Simulation summary

Formula	Space group	Case	Method	Remark	Result	experimental value
Ni₃In	Pm3̄m	-	HSEsol	-	DOS within ~0.4 eV of EF 0.310 states/eV per atom; spin polarization near the Fermi level -9.28 %; largest atomic spin magnetic moment 0.543 Bohr magnetons	-
HfTi₃N₄Se₂	Cm	-	PET-OMat-S (machine-learned potential)	-	average volume per atom 13.6 Å^3/atom	-
Ge7SbSSe6Te	P1	middle pair	rVV10	doubtful: the reference from which the result counts may be unsound	defect pairing energy (negative when pairing is favourable) -0.140 eV	-
TlHCl₂	P2₁/m	isolated sheet, 2 ML	SCAN+rVV10	-	EA 3.54 eV	-
Mn₇RuN₈	Fmmm	near configuration	HSEsol	not the ground state	net spin magnetization integrated over the cell 54 Bohr magnetons; largest atomic spin magnetic moment 3.736 Bohr magnetons	-
CaPb₂Te₃	-	film with its surfaces parallel to the (010) planes, slab thickness of about 10 Å	HSE	-	calculated Eg 1.51 eV	-
Nb₃Te₂	I4/mmm	-	r2SCAN+D3(BJ)	-	DOS within ~0.2 eV of EF 0.468 states/eV per atom	-
CaRuO4	I41/amd	Os substituting for Ru, 1 in 8	r²SCAN	-	net spin magnetization integrated over the cell 0.000 Bohr magnetons; largest atomic spin magnetic moment 0.892 Bohr magnetons	-
HfPdSb	Pnma	(010) surface, 8.7 Å film	r²SCAN	-	mean distance to the closest neighbouring atom 2.691 Å; slab thickness between the outermost nuclei 7.285 Å; shortest nearest-neighbor distance 2.606 Å	-
Ga₇AlTe₄Se₄	P3m1	neutral gallium monovacancy (site 6 of 7), 48-atom host supercell, chemical potentials taken from the elemental phases	MACE-MPA-0+D3(BJ) (machine-learned potential)	doubtful: a label or description may not fit the structure that was computed	E_f 1.62 eV	-
V₇Mo	R3̄m	substitutional titanium on the molybdenum site, on 1 of 4 sublattice sites	PET-OMat-S (machine-learned potential)	-	ΔE_sub 0.46 eV	-
Ba₂Pt₄Ga₃Sb	C222	substitutional zinc on the platinum site (site 1 of 3), on 1 of 12 sublattice sites	HSE	-	DOS within ~0.4 eV of EF 0.322 states/eV per atom	-
zincblende CdSe	F4̄3m	-	PET-OMat-S (machine-learned potential)	-	average volume per atom 29.9 Å^3/atom	CdSe (P63mc): volume = 28.05 Å³/atom (diffraction)
LaY₅Sb₆	C2/m	-	GGA-PBEsol	-	Debye temperature ΘD from the average sound velocity 257.6 K	-
CsIF(1 0 1) surface	I4/mmm	8.5 Å thick film	GGA-PBEsol	-	calculated minimum vertical band gap 1.907 eV	-
Sc₂Ir₅B₂Si	P4/mbm	neutral boron monovacancy, 40-atom host supercell, chemical potentials taken from the elemental phases	SevenNet-l3i5 (machine-learned potential)	-	E_f 0.78 eV	-
Sc₆In₂O	Fm3̄m	substitutional cadmium on the indium site, on 1 of 8 sublattice sites	r2SCAN+SOC	doubtful: it includes the strain energy of another functional's geometry	ΔE_sub 0.64 eV	-
Pb₂SnSSe₂(112̄0) surface	P3̄m1	8.5 Å thick film	HISS	-	EA 3.31 eV	-
Cs₆Na₃Ir₃O₂Cl₁₆	P1̄	dopants far apart	r²SCAN	-	net spin magnetization integrated over the cell 2 Bohr magnetons; largest atomic spin magnetic moment 0.490 Bohr magnetons; defect pairing energy (negative when pairing is favourable) -0.056 eV	-
Mn₂FeCo(112̄0) surface	R3m	7.3 Å thick film	r²SCAN	-	calculated Eg 0.00 eV	-
Y2Pt6Al	-	(001) film, about 12 Å thick (on the ordered crystal's own axes)	HSE	-	DOS within ~0.2 eV of EF 0.345 states/eV per atom	-
Al7P3As4	R3m	neutral As vacancy (site 4 of 4), 42-atom cell, from the pure elements	r²SCAN	-	E_f 4.42 eV	-
Ba2SrCa	P4/mmm	Y substituting for Sr, 1 in 8	BLYP	-	ΔE_sub 0.49 eV	-
Ni5Al	P-62m	(10-10) surface, 14.9 Å film	HISS	-	DOS within ~0.2 eV of EF 0.215 states/eV per atom; spin polarization near the Fermi level 5.11 %; largest atomic spin magnetic moment 0.951 Bohr magnetons	-
Cs₂LiMnO₄	Cmc2₁	substitutional iron on the manganese site, on 1 of 4 sublattice sites	HSE	-	a-axis lattice constant 5.966 Å; lattice parameter b 12.29 Å; unit-cell parameter c 8.223 Å; average bond length at the dopant site (4 nearest neighbors) 1.700 Å; ΔV_atom/V_atom -0.127 %	-
V4Ni2P3	Amm2	(010) surface, 10.5 Å film	HISS	doubtful: it includes the strain energy of another functional's geometry	surface energy per unit area 2.15 J/m^2	-
In6GaBi	P4/mmm	Pb substituting for In (next to 4 Ga and 8 In), 1 in 24	r²SCAN	-	DOS within ~0.4 eV of EF 0.461 states/eV per atom	-
Sc₄AuGa₃	P4/mmm	neutral gold antisite on the gallium site (site 1 of 2), 32-atom host supercell, chemical potentials taken from the elemental phases	r2SCAN+rVV10	doubtful	E_f -0.46 eV	-
Co₃Si	P6₃/mmc	substitutional hafnium on the cobalt site, on 1 of 18 sublattice sites	r²SCAN	-	DOS within ~0.4 eV of EF 1.042 states/eV per atom	-
YHfPt₄Ga₂(112̄0) surface	P6̄m2	10.7 Å thick film	GGA-PBEsol	-	work function Φ 4.35 eV	-
CaAl₂SiO₆	Cc	substitutional zinc on the aluminum site (4-fold site), on 1 of 8 sublattice sites	MACE-MPA-0 (machine-learned potential)	-	ΔE_sub 5.50 eV	-
Ag₇Cu₃(1 1 0) surface	P4/mmm	8.1 Å thick film	optB88-vdW	doubtful: it includes the strain energy of another functional's geometry	surface energy per unit area 1.28 J/m^2	-